Formula, Space group, expt., Theory, Volume [Å^3/atom]
SnCsSb, "P63mc, No. 186", -, DFT-HSE06, 42
WP, "P-6m2, No. 187", WP (Pnma): volume = 14.39 Å³/atom (diffraction), DFT-PBEsol, 14